{"compound": "Ge2SbGaTe5", "space_group": "P3m1", "system": "at 4 GPa", "method": "rev-vdW-DF2", "lattice parameter a [Å]": 4.100, "unit-cell parameter c [Å]": 16.19, "density [g/cm^3]": 6.866, "mean nearest-neighbour distance [Å]": 2.877, "min. Ge–1NN distance [Å]": 2.886, "d_max from Ge to its first coordination shell [Å]": 2.924}
{"compound": "Hf2ZrMoN4", "space_group": "P3m1", "system": "(0001) plane strained biaxially by -2%", "method": "DFT (PBEsol)", "lattice parameter a [Å]": 2.979, "unit-cell parameter c [Å]": 11.54, "density [g/cm^3]": 11.23, "mean nearest-neighbour distance [Å]": 2.225, "min. Mo–1NN distance [Å]": 2.184, "d_max from Mo to its first coordination shell [Å]": 2.217}
{"compound": "AuInTe2", "space_group": "P-6m2", "system": "at a pressure of 0.5 GPa", "method": "DFT (LDA)", "lattice parameter a [Å]": 4.598, "unit-cell parameter c [Å]": 21.16, "density [g/cm^3]": 7.290, "mean nearest-neighbour distance [Å]": 2.749, "min. Au–1NN distance [Å]": 2.655, "d_max from Au to its first coordination shell [Å]": 2.886}
{"compound": "Nb3Ta3PtAl", "space_group": "R3", "system": "(0001) plane strained biaxially by +0.75%", "method": "DFT (r2SCAN)", "lattice parameter a [Å]": 7.372, "unit-cell parameter c [Å]": 8.894, "density [g/cm^3]": 12.42, "mean nearest-neighbour distance [Å]": 2.654, "min. Pt–1NN distance [Å]": 2.870, "d_max from Pt to its first coordination shell [Å]": 2.912}
{"compound": "In2Ga3AlN6", "space_group": "Cm", "method": "DFT (PBEsol)", "lattice parameter a [Å]": 12.06, "b lattice parameter [Å]": 3.274, "unit-cell parameter c [Å]": 7.859, "density [g/cm^3]": 6.093, "mean nearest-neighbour distance [Å]": 1.959, "β (conventional cell) [deg]": 105.1}
{"compound": "vanadium nitride", "space_group": "P63/mmc", "system": "(0001) plane strained biaxially by +1.5%", "method": "DFT (PBE)", "lattice parameter a [Å]": 2.792, "unit-cell parameter c [Å]": 10.53, "density [g/cm^3]": 6.066, "mean nearest-neighbour distance [Å]": 2.078, "min. V–1NN distance [Å]": 2.075, "d_max from V to its first coordination shell [Å]": 2.088, "experiment": "unstrained VN (cubic, Fm-3m): density = 6.11 g/cm³"}
{"compound": "Sn2S2SeTe", "space_group": "P3m1", "system": "ε_[0001] = -1.5%, uniaxial", "method": "PBE+D3(BJ)", "lattice parameter a [Å]": 3.805, "unit-cell parameter c [Å]": 23.83, "density [g/cm^3]": 5.649, "mean nearest-neighbour distance [Å]": 2.699, "min. Sn–1NN distance [Å]": 2.619, "d_max from Sn to its first coordination shell [Å]": 2.933}
{"compound": "nickel monosilicide", "space_group": "Pmmn", "system": "(010) plane strained biaxially by +1.2%", "method": "DFT (PBEsol)", "lattice parameter a [Å]": 2.980, "b lattice parameter [Å]": 3.229, "unit-cell parameter c [Å]": 4.734, "density [g/cm^3]": 6.325, "mean nearest-neighbour distance [Å]": 2.365, "min. Ni–1NN distance [Å]": 2.365, "experiment": "NiSi (Pmmn): a = 3.027 Å (powder XRD, on the paper's own axes); unstrained NiSi (B31 (MnP type), Pnma): density = 5.86 g/cm³"}
{"compound": "Sn4Ge3", "space_group": "C2/m", "system": "at 8 GPa", "method": "DFT (PBE)", "lattice parameter a [Å]": 12.85, "b lattice parameter [Å]": 4.185, "unit-cell parameter c [Å]": 6.647, "density [g/cm^3]": 7.296, "mean nearest-neighbour distance [Å]": 2.797, "min. Ge–1NN distance [Å]": 2.692}
{"compound": "K3NiSi2O7", "space_group": "P63/mmc", "method": "PBE+U", "lattice parameter a [Å]": 5.638, "unit-cell parameter c [Å]": 13.90}
{"compound": "Cd3MnAs2I2", "space_group": "P3m1", "system": "ε_[1-100] = +1%, uniaxial", "method": "DFT (PBEsol)", "lattice parameter a [Å]": 4.488, "unit-cell parameter c [Å]": 14.80, "density [g/cm^3]": 5.161, "mean nearest-neighbour distance [Å]": 2.613, "min. As–1NN distance [Å]": 2.398, "d_max from As to its first coordination shell [Å]": 2.585}
{"compound": "CaSc2Si2O8", "space_group": "P-3c1", "method": "DFT (PBE)", "lattice parameter a [Å]": 5.378, "unit-cell parameter c [Å]": 15.47, "density [g/cm^3]": 2.692, "mean nearest-neighbour distance [Å]": 1.748}